DFT results

spinel Cr2CdO4 in Fd-3m; r2SCAN0 (remark: without LO-TO splitting); ω_max(Γ) 731 cm-1 [lab value: highest zone-centre phonon = 647 cm⁻¹ (cubic spinel, single crystal, 290 K, Raman scattering)]